{"formula": "hexagonal Al", "sg": "#191", "xc": "PBE", "volume [Å³ per atom]": 17.2, "expt.": "Al (Fm-3m): volume = 16.41 Å³/atom (diffraction)"}
{"formula": "trigonal Ge2Pd3Pt2Sn3", "sg": "#156", "case": "at 2 GPa", "xc": "r2SCAN", "change in volume [%]": -2.004}
{"formula": "monoclinic GeIn2O7Si", "sg": "#8", "case": "+6.75% shear strain between [001] and [010]", "xc": "HSE06@PBE", "calculated band gap [eV]": 4.21}
{"formula": "PdTeSe", "sg": "P3m1", "case": "+3% biaxial strain in the (0001) plane", "xc": "PBE+D3(BJ)", "density of states within about 0.2 eV of the Fermi level [states/eV per atom]": 0.453, "energy relative to the unstrained cell [meV/atom]": 13.82, "mean in-plane stress, positive in tension [GPa]": 3.411}
{"formula": "cubic AlP", "case": "+2.25% shear strain between [110] and [001]", "xc": "PBE", "lowest optical phonon at the zone centre (negative if imaginary) [cm⁻¹]": 430.1}
{"formula": "hexagonal CoSi", "sg": "#194", "xc": "PBE", "density of states at the Fermi level [states/eV per atom]": 0.847, "mean Fermi velocity [10⁵ m/s]": 3.478}
{"formula": "monoclinic CoCuLi4O4", "sg": "#10", "case": "+1% biaxial strain in the (001) plane", "xc": "RPBE", "net magnetic moment [μB per atom]": 0.12}
{"formula": "trigonal Cu3NiPt", "sg": "#156", "xc": "PET-OMat-S (machine-learned potential)", "formation energy [eV per atom]": 0.15}
{"formula": "RuCoVSi6", "sg": "P3m1", "xc": "PET-OMat-S (machine-learned potential)", "shear modulus (Hill average) [GPa]": 49.45, "Young's modulus (Hill average) [GPa]": 133.0, "elastic constant C11 [GPa]": 176.5, "elastic constant C12 [GPa]": 127.0, "elastic constant C13 [GPa]": 104.7, "elastic constant C33 [GPa]": 269.4}
{"formula": "tetragonal TiW2", "sg": "#139", "xc": "PBE", "density of states within about 0.2 eV of the Fermi level [states/eV per atom]": 0.940, "mean Fermi velocity [10⁵ m/s]": 4.443}
{"formula": "WRuCo6", "sg": "P-6m2", "xc": "MACE-MPA-0 (machine-learned potential)", "remark": "without LO-TO splitting", "highest zone-center phonon frequency [cm⁻¹]": 252}
{"formula": "trigonal Ga2InO6Sc", "sg": "#164", "case": "-1% biaxial strain in the (10-10) plane", "xc": "HSE06", "calculated smallest direct gap [eV]": 4.062}
{"formula": "trigonal ordered Ge1.5Si0.5C", "sg": "#156", "case": "at 1 GPa", "xc": "rVV10", "density of states within about 0.2 eV of the Fermi level [states/eV per atom]": 0.304}
{"formula": "hexagonal CoPt", "sg": "#194", "xc": "PET-OMat-S (machine-learned potential)", "elastic constant C44 [GPa]": 77.62, "Poisson's ratio (Hill average)": 0.294, "longitudinal speed of sound in a polycrystal [km/s]": 4.598, "transverse speed of sound in a polycrystal [km/s]": 2.482, "elastic Debye temperature [K]": 345.7}
{"formula": "tetragonal CaCu2O2", "sg": "#141", "case": "+0.75% shear strain between [110] and [001]", "xc": "PBE", "mean distance to the nearest neighbour [Å]": 1.941}
{"formula": "Bi2O2Se", "sg": "I4/mmm", "case": "+1.5% uniaxial strain along [001]", "xc": "MACE-MPA-0+D3(BJ) (machine-learned potential)", "energy relative to the unstrained cell [meV/atom]": 1.451, "uniaxial stress, positive in tension [GPa]": 1.656}
{"formula": "Ge8STe7", "sg": "Pmmm", "xc": "optB88-vdW", "formation energy [eV per atom]": -0.14}
{"formula": "MoW3S8", "sg": "Imm2", "case": "+1.6% biaxial strain in the (001) plane", "xc": "optB88-vdW", "hole mass (harmonic mean over directions) [m_e]": 0.680}
{"formula": "Ta2VO6", "sg": "P42/mnm", "case": "spins alternating (001) planes", "xc": "r2SCAN0", "remark": "doubtful: it includes the strain energy of another functional's geometry", "energy relative to the ferromagnetic start [meV per V atom]": 51.24}
{"formula": "orthorhombic Cu4GeHgZr4", "sg": "#65", "case": "-1% biaxial strain in the (010) plane", "xc": "PBEsol", "calculated band gap [eV]": 0.00}
{"formula": "cubic BaLaO6Ru2", "sg": "#225", "xc": "SevenNet-l3i5 (machine-learned potential)", "bulk modulus [GPa]": 171}
{"formula": "cubic LiMgPd2", "sg": "#225", "xc": "PET-OMat-S (machine-learned potential)", "volume [Å³ per atom]": 14.9}
{"formula": "ZnSnSSe", "sg": "P4/mmm", "xc": "PET-MAD-S 1.6 (machine-learned potential)", "remark": "without LO-TO splitting", "highest zone-center phonon frequency [cm⁻¹]": 125}
{"formula": "trigonal Pb3SeTe2", "sg": "#164", "case": "at 1 GPa", "xc": "r2SCAN", "calculated smallest direct gap [eV]": 0.940}
{"formula": "tetragonal ordered Mg0.5Cd0.5Te", "sg": "#115", "xc": "PET-OMat-S (machine-learned potential)", "lowest optical phonon at the zone centre (negative if imaginary) [cm⁻¹]": 43.67}
{"formula": "trigonal Cu3In2O6Sc", "sg": "#164", "xc": "PBEsol+U", "elastic constant C13 [GPa]": 100.1, "elastic constant C33 [GPa]": 339.2, "elastic constant C44 [GPa]": 13.03, "Poisson's ratio (Hill average)": 0.379, "longitudinal speed of sound in a polycrystal [km/s]": 5.574, "transverse speed of sound in a polycrystal [km/s]": 2.459}
{"formula": "L12 Rh3Ti", "case": "on the lattice of TiPd3", "xc": "WC", "density of states within about 0.2 eV of the Fermi level [states/eV per atom]": 0.943, "mean Fermi velocity [10⁵ m/s]": 3.941}
{"formula": "tetragonal CaO6PbSn2", "sg": "#123", "case": "at 16 GPa", "xc": "PBE", "volume [Å³ per atom]": 12.6}
{"formula": "cubic ordered Si0.5Sn0.5", "sg": "#216", "xc": "PET-OMat-S (machine-learned potential)", "shear modulus (Hill average) [GPa]": 36.53, "Young's modulus (Hill average) [GPa]": 88.91, "energy relative to the R-3m structure [meV/atom]": -98.50, "Poisson's ratio (Hill average)": 0.217, "Vickers hardness (empirical estimate) [GPa]": 5.515, "longitudinal speed of sound in a polycrystal [km/s]": 4.817}
{"formula": "orthorhombic HfO6Sr2Ti", "sg": "#38", "case": "+1.2% uniaxial strain along [100]", "xc": "PBEsol", "mean electron effective mass [electron masses]": 2.17}
{"formula": "cubic ClTl", "sg": "#221", "xc": "LDA", "hole mass (harmonic mean over directions) [m_e]": 0.293, "expt.": "hole mass = 0.58 m_e (CsCl structure, along parallel, polaron mass, X point)"}
{"formula": "Eu2STe", "sg": "P4/mmm", "xc": "r2SCAN", "remark": "without LO-TO splitting", "highest zone-center phonon frequency [cm⁻¹]": 154}